First-principles data

| Compound | Symmetry | System | Method | Remark | Result | measured |
|---|---|---|---|---|---|---|
| trigonal ZnPb2CaTe2O12 | No. 147 | - | r2SCAN+rVV10 | - | mass per unit volume 6.96 g/cm3; E_compound − E_competing phases 50 meV atom⁻¹; cohesive energy E_c 4.17 eV per atom | - |
| monoclinic TaY4RbO9 | No. 11 | face: (1 2 2) | r2SCAN+rVV10 | - | surface energy weighted by Wulff facet area fractions 0.90 J/m^2; proportion of the equilibrium particle surface occupied by the dominant facet type 44 %; degree of flatness of the equilibrium particle shape 1.42; elongation ratio of the Wulff shape 1.27; particle sphericity from the Wulff construction 0.82; formation energy at a particle size of 5 nm -3.429 eV per atom | - |
| cubic Pd3SrO4 | No. 223 | - | r2SCAN+rVV10 | - | average volume per atom 12 Å^3/atom | volume = 12.36 Å³/atom (diffraction) |
| rhombohedral HfMgAs2 | No. 166 | - | r2SCAN | - | average volume per atom 20 Å^3/atom | - |
| monoclinic Y12O12C4N8TeSe | No. 10 | - | r2SCAN | - | heat of formation -2.6 eV per atom | - |
| trigonal La15RbGe6Te12 | No. 162 | - | r2SCAN | - | computed electronic band gap 0.0 eV | - |
| hexagonal Ga2Sr3Ba3N6 | No. 174 | - | HSE06 | - | computed electronic band gap 1.1 eV | - |
| rhombohedral Co8Ta5Ti3Li3Si8(01-12) | No. 160 | no spin | r2SCAN | may be polar | surface energy 2.6 J/m^2 | - |
| monoclinic PbB2O4 | No. 13 | - | r2SCAN | - | mass per unit volume 5.75 g/cm3; E_compound − E_competing phases 29 meV atom⁻¹; cohesive energy E_c 6.03 eV per atom | PbB2O4 (phase not stated): density = 5.598 g/cm³ (293 K, anhydrous) |
| monoclinic ordered PtGe0.5Si0.5(210) | No. 11 | - | PBEsol | - | work function Φ 5.1 eV | - |
| monoclinic MnCu16Gd7O32 | No. 3 | - | r2SCAN+U | - | heat of formation -1.8 eV per atom | - |
| triclinic NiAg2SiSe4 | No. 1 | - | r2SCAN+rVV10 | - | bulk modulus B 56 GPa | - |
| trigonal Ta12KN16 | No. 164 | - | r2SCAN | - | average volume per atom 14 Å^3/atom | - |
| monoclinic Al27BeC20As | No. 8 | - | SCAN | - | heat of formation -0.2 eV per atom | - |
| orthorhombic Sn7Ga16NiO40 | No. 25 | - | r2SCANh | - | mass per unit volume 5.95 g/cm3; E_compound − E_competing phases 111 meV atom⁻¹ | - |
| monoclinic ReGe2 | No. 12 | - | LDA | - | average volume per atom 16 Å^3/atom | - |